Calculated properties

[DFT (r2SCAN)] Hf4RuAlC2 [P-6m2]: ρ_calc = 11.40 g/cm³, mean nearest-neighbour (NN) spacing = 2.414 Å, lattice parameter a = 3.224 Å, mean distance between the hafnium site and the 3 closest atoms = 2.274 Å
[DFT (LDA)] ordered Ba0.75Ca0.25O [Cmmm]: m_h* (harmonic average over directions) = 0.872 m_e
[DFT (r2SCAN)] Y2TiLi6 [P6/mmm]: density of states within about 0.2 eV of the Fermi energy = 0.690 states/eV per atom, near-E_F spin polarization = 20.98 %, largest on-site spin moment = 1.626 μ_B
[DFT-PBEsol] Y4Ag3Zn [P4/mmm], +2% isotropic strain within the (001) plane: density of states within about 0.2 eV of the Fermi energy = 0.727 states/eV per atom, strain energy E_s = 4.699 meV per atom, direction-averaged in-plane stress σ_ip (positive for tension) = 1.892 GPa
[DFT-PBEsol] ordered LaNiSn0.5Si0.5As [P4mm], -0.5% isotropic strain within the (001) plane: density of states within about 0.2 eV of the Fermi energy = 0.605 states/eV per atom, strain energy E_s = 0.528 meV per atom, direction-averaged in-plane stress σ_ip (positive for tension) = -0.805 GPa
[r2SCAN+rVV10] MgBe7S5Se3 [P3m1]: m_h* (harmonic average over directions) = 0.578 m_e, median optical transition energy = 7.533 eV
[hybrid DFT (HSE06)] Sr4PBiS [I4mm], 3 GPa: calculated smallest valence-to-conduction band gap at the same k-point = 1.264 eV, m_h* (harmonic average over directions) = 0.531 m_e
[TM] TaFe6Ga [P4/mmm]: net spin moment = 1.46 μ_B/atom
[WC] Ag2CrSe2F [Pmmn], spins alternating (010) planes: calculated E_g = 0.00 eV
[hybrid DFT (HSE06)] BaSrTi2Sn4O12 [I4mm], +2% biaxial strain in the (001) plane: calculated smallest valence-to-conduction band gap at the same k-point = 3.128 eV
[HSE06+D3(BJ)] C17H15NO4 [P1], +2% biaxial (001) strain at constant perpendicular cell length: calculated E_g = 3.43 eV
[DFT-PBEsol] Mn3FeCo12 [Im-3m], lattice parameters set to Mn3FeIr12 values: mean nearest-neighbour (NN) spacing = 2.639 Å, mean distance between the cobalt site and the 12 closest atoms = 2.668 Å
[hybrid DFT (HSE06)] Ta8Ru3Zn [P4/mmm]: calculated E_g = 0.00 eV
[HISS] SrFeRhAs2 [F222], I-4m2 order: calculated E_g = 0.00 eV
[r2SCAN+D3(BJ)] Hf2S3Se [R3m]: formation enthalpy = -1.57 eV/atom
[DFT-PBEsol] W2Ru5Cu [Amm2]: bulk modulus B_0 = 321 GPa
[DFT-PBEsol] La3RuPb [Pm-3m]: formation enthalpy = -0.39 eV/atom
[GFN1-xTB (tight binding)] hexagonal-diamond Ge [P63/mmc]: average volume per atom = 24.3 A^3/atom [lab value: Ge (Fd-3m): volume 22.64 Å³/atom (298 K, diffraction)]
[hybrid DFT (HSE06)] RbIBr2 (rubidium dibromoiodide) [R-3m], -1.2% axial strain in the [0001] direction (remark: doubtful): m_h* (harmonic average over directions) = 2.074 m_e
[r2SCAN+SOC] ZrAg6Al [P4/mmm]: density of states within about 0.2 eV of the Fermi energy = 0.342 states/eV per atom
[DFT (r2SCAN)] PtPdSb4 [P4/mmm]: ρ_calc = 9.127 g/cm³, mean nearest-neighbour (NN) spacing = 2.850 Å, lattice parameter a = 4.662 Å, cell parameter along the c axis = 6.602 Å, mean distance between the antimony site and the 4 closest atoms = 2.856 Å
[hybrid DFT (HSE06)] ordered Mg0.5Zn0.5Se0.75Te0.25 [C2]: average electron effective mass = 0.17 m_e
[DFT-PBEsol] brownmillerite Sr2In2O5 [Ima2], -1.5% uniaxial strain along [010], other dimensions held: strain energy E_s = 2.293 meV per atom, uniaxial stress (tension positive) = -2.800 GPa
[DFT (r2SCAN)] CoNi2Ag3Sn6 [Pm]: formation enthalpy = 0.19 eV/atom
[PBEsol+DMFT] NbCo6Ti5 [Cmmm], 2 GPa: max. long-lived d moment (PM state) = 0.559 μ_B, largest instantaneous d-electron local moment = 1.767 μ_B, ratio of the quasiparticle effective mass to the band mass = 1.741
[DFT (LDA)] ScCrO4 [I41/amd], FM: net spin moment = 0.16 μ_B/atom
[hybrid DFT (HSE06)] ZrFe5B2 [Immm], spins ferromagnetic: density of states within about 0.2 eV of the Fermi energy = 0.316 states/eV per atom, near-E_F spin polarization = -1.87 %, largest on-site spin moment = 2.825 μ_B
[hybrid DFT (HSE06)] GaB2N2As [Fmm2]: calculated E_g = 1.54 eV
[hybrid DFT (HSE06)] Mg2TaN3 [C2/c], -0.75% axial strain in the [010] direction: calculated smallest valence-to-conduction band gap at the same k-point = 3.442 eV, m_h* (harmonic average over directions) = 0.588 m_e, strain energy E_s = 0.270 meV per atom, uniaxial stress (tension positive) = -0.858 GPa
[PET-MAD-S 1.6 (machine-learned potential)] YScN2 [C2/m]: S-wave velocity of the polycrystalline material = 5.083 km s⁻¹, θ_D^el = 707.7 K
[SevenNet-l3i5 (machine-learned potential)] SrScNi2Ga2 [P-3m1]: formation enthalpy = -0.52 eV/atom
[DFT (r2SCAN)] BaCu2SnGe [I4mm], +2.4% biaxial (001) strain at constant perpendicular cell length: calculated E_g = 0.00 eV